- Ta2Mo9 (space group P-1): DFT-r2SCAN a-axis length 3.175 Å, unit cell dimension b 7.097 Å, c-axis length 8.247 Å
- MgMnSn (space group #129), Pb-on-Sn substitution, 1 out of 8: PBEsol+DMFT largest persistent d-electron local moment in the paramagnet 3.498 Bohr magnetons, maximum short-time (τ = 0) d-shell moment 3.639 Bohr magnetons
- ordered WS1.5Te0.5 (space group #12), two-dimensional (2D) nanosheet, 1L: DFT (LDA) (remark: doubtful) ionization energy 5.92 eV
- MnNiN2 (space group I-42d), Mg substituting for Ni, 1 in 8: DFT-PBEsol substitution energy E_sub -1.21 eV
- Pb5SSe4 (space group Immm): BLYP enthalpy of formation -0.68 eV atom⁻¹
- Mg5MnPt6 (space group #71): PET-OMat-S (machine-learned potential) enthalpy of formation -0.78 eV atom⁻¹
- Ti2Co3Ir (space group #166): DFT-r2SCAN N(E) within ~0.4 eV of E_F 1.340 states/eV per atom
- Ba2UNiO6 (space group #225), N-on-O substitution, 1 out of 18: PBEsol+U total spin moment m_s of the cell 5.004 Bohr magnetons, maximum local spin moment 1.425 Bohr magnetons
- La3CoAl3Si2 (space group #189): DFT-PBEsol bulk modulus K 83 GPa
- ordered HgSe0.125S0.375Te0.5 (space group #5): DFT-PBEsol alloy formation enthalpy from the I-42d parent compounds Hg2SeTe and Hg2STe 0.984 meV atom⁻¹
- Ba2SrCaS4 (space group Cmmm): WC (remark: doubtful) hole effective mass (harmonic mean over directions) 0.528 m_e
- (001) Hf6CuZn5 surface (space group #71), 13.8 Å thick film: HSE03 N(E) within ~0.2 eV of E_F 0.600 states/eV per atom
- ordered Hf0.5Zr0.5S1.25Te0.75, Cl-on-S substitution (site 3 of 5) in a sheet, 1 out of 15: DFT-r2SCAN substitution energy E_sub -0.31 eV
- chalcopyrite cadmium silicon arsenide, Pd-on-Cd substitution, 1 out of 10: DFT-HSE06 calculated largest E_g near the Fermi energy 0.810 eV, calculated energy gap between occupied and unoccupied states 0.810 eV; vs lab value: undoped CdSiAs2 (I-42d): band gap 1.55 eV
- (11-20) Pb3CdTe4 surface (space group #166), 4.5 Å thick film: DFT-PBEsol ionization energy 4.93 eV
- Y2Pt3PdGa4 (space group #115): DFT-HSE06 N(E) within ~0.4 eV of E_F 0.453 states/eV per atom
- Ga6N2As3Sb (space group #25): HSE12s N(E) within ~0.4 eV of E_F 0.051 states/eV per atom
- (100) AuCu3 surface (space group #139), 3.7 Å thick film: DFT-HSE06 N(E) within ~0.2 eV of E_F 0.245 states/eV per atom
- PbCd3SSe3 (space group #25), Sb-on-Pb substitution, 1 out of 4: DFT-PBEsol substitution energy E_sub 1.13 eV
- (100) Y3IrO surface (space group #63), 3.7 Å thick film: DFT-PBEsol (remark: doubtful) N(E) within ~0.2 eV of E_F 0.852 states/eV per atom
- LaIrSiN (space group #129), Sb-on-Ir substitution, 1 out of 8: rev-vdW-DF2 N(E) within ~0.4 eV of E_F 0.315 states/eV per atom
- Heusler Co2MnGa, Sb-on-Mn substitution, 1 out of 8: PBEsol+DMFT largest persistent d-electron local moment in the paramagnet 3.403 Bohr magnetons, maximum short-time (τ = 0) d-shell moment 3.590 Bohr magnetons
- NaCu3ZrTeSeS2 (space group #8): DFT-r2SCAN enthalpy of formation -0.82 eV atom⁻¹
- α-tungsten diphosphide, Sn-on-P substitution (8-fold site), 1 out of 24: r2SCAN+SOC N(E) within ~0.4 eV of E_F 0.316 states/eV per atom
- IrPt4Pd3 (space group #139): DFT-PBEsol bulk modulus K 267 GPa
- Al4NAs3 (space group #5): DFT (LDA) N(E) within ~0.4 eV of E_F 0.149 states/eV per atom
- Sr2ZnS3 (space group #62), Bi-on-Zn substitution, 1 out of 8: DFT-HSE06 calculated largest E_g near the Fermi energy 1.893 eV, calculated energy gap between occupied and unoccupied states 0.000 eV
- strontium metavanadate (SrV2O6) (space group #12), (110) surface plane, 13.4 Å thick film: DFT (LDA) ionization energy 6.78 eV
- ZnIn7 (space group Fm-3m), Mg substituting for Zn, 1 in 4: DFT-PBEsol substitution energy E_sub -0.71 eV
- MgScAu2Si2 (space group #38): mBEEF N(E) within ~0.4 eV of E_F 0.305 states/eV per atom
- CmAs, (001) thin film, ca. 12 Å thick: TM workfunction 3.83 eV
- NbMoAs3 (space group #8): MS-PBEl (remark: doubtful: it includes the strain energy of another functional's geometry) enthalpy of formation -0.37 eV atom⁻¹